Computed values

G₀W₀@r²SCAN run on X2-Y2SiO5 (space group C2/c) finished: computed G₀W₀ gap = 7.31 eV [expt.: optical gap = 6.69 eV (8 K)]
DFT-r2SCAN run on Pb16FeZr15O48 (space group P1), (10-1) surface (remark: may be polar) finished: surface energy σ = 1.03 J m⁻²
r²SCAN with spin-orbit coupling run on CdBe4Te5 (space group I-4, No. 82) finished: overall single-axis fraction of the VBM spin texture (r2SCAN) = 50 %, conduction-band-edge spin splitting calculated with r²SCAN = 2 meV, valley splitting at the valence band maximum (r2SCAN) = 0.000 meV
DFT-r2SCAN run on Sc3Fe8Al (space group P3m1, No. 156) finished: net magnetization = 0.00 μB per atom
DFT-r2SCAN run on ordered V3Ge0.5Si0.5 (space group Pm-3, No. 200) finished: computed VBM–CBM gap = 0.00 eV
DFT-r2SCAN run on Pd12SnBi3 (space group P4/mmm, No. 123) finished: net magnetization = 0.00 μB per atom
DFT-r2SCAN run on Li2CuCo2O6(131) slab (space group C2/m, No. 12) finished: surface energy σ = 0.95 J m⁻²
an estimate of Ce³⁺'s light (PBEsol ΔSCF and a learned potential's force constants) run on K2TlGdI6 (space group P2_1/c, No. 14) finished: estimated ΔE_Stokes(Ce³⁺) = 0.15 eV, estimated FWHM of each of the two Ce³⁺ emission bands at room temperature = 146 meV
HSE06+D3 run on InAsSe3 (space group R3m) finished: enthalpy of formation = -0.36 eV/atom
r²SCAN+rVV10 run on ordered Rb2Se0.5S0.5 (space group P4/mmm, No. 123) finished: net magnetization = 0.00 μB per atom
DFT-r2SCAN run on CsScP2S7 (space group C2, No. 5), temperature: 300, carriers: electrons, doping: 19 finished: AMSET n-type PF_best/PF_worst at room temperature and the optimal doping for the best axis = 41.2, ZT at optimal n-type doping (T = 300 K, assumed κL) = 0.18, electron DP constant = 1.0 eV, high-frequency dielectric constant used as input to AMSET = 4.3, static dielectric constant εs (AMSET input) = 8.6
r²SCAN+U run on Ni8Rh15ZrO32 (space group P1, No. 1) finished: crystallographic density Dx = 7.00 g/cm^3, formation energy ΔEcp relative to the most competing phases = 76 meV per atom